At the PBEsol level, silicon dioxide (P6222, hexagonal) (-2.4% biaxial strain in the (0001) plane) shows a cell parameter a of 4.958 Å, a unit-cell edge length c of 5.714 Å, a density of 2.461 g/cm^3, a mean NN distance of 1.610 Å, a shortest O–neighbor distance in the first coordination shell of 1.610 Å and a distance from O to its farthest first-shell neighbor of 1.610 Å. Experiment gives unstrained SiO2 (high quartz (hexagonal, called α in source), P6222) a density of 2.533 g/cm³ (high-temperature form). Experiment gives unstrained SiO2 (β-quartz, P6222) a = 5.01, c = 5.47 Å.
According to PBEsol, copper antimony disulfide (Pnma, orthorhombic) (+1% uniaxial strain along [001]) has a cell parameter a of 5.998 Å, a lattice parameter b of 3.751 Å, a unit-cell edge length c of 14.28 Å, a density of 5.157 g/cm^3, a mean NN distance of 2.321 Å and a shortest Cu–neighbor distance in the first coordination shell of 2.259 Å. In experiments on CuSbS2 (Pnma), a = 6.016, b = 3.797, c = 14.499 Å (diffraction, on the paper's own axes). In experiments on unstrained CuSbS2 (chalcostibite, Pnma), the density is 4.95 g/cm³ (natural mineral).
According to PBE+D3(BJ), Sn2PtSe6 (P-3m1) has a cell parameter a of 3.818 Å, a unit-cell edge length c of 16.72 Å, a density of 7.130 g/cm^3, a mean NN distance of 2.661 Å, a shortest Se–neighbor distance in the first coordination shell of 2.536 Å and a distance from Se to its farthest first-shell neighbor of 2.726 Å.
According to PBEsol, Zr3Mo2N5 (R-3m, rhombohedral) (-1.5% biaxial strain in the (0001) plane) has a cell parameter a of 3.120 Å, a unit-cell edge length c of 38.48 Å, a density of 8.224 g/cm^3, a mean NN distance of 2.202 Å, a shortest Mo–neighbor distance in the first coordination shell of 2.180 Å and a distance from Mo to its farthest first-shell neighbor of 2.183 Å.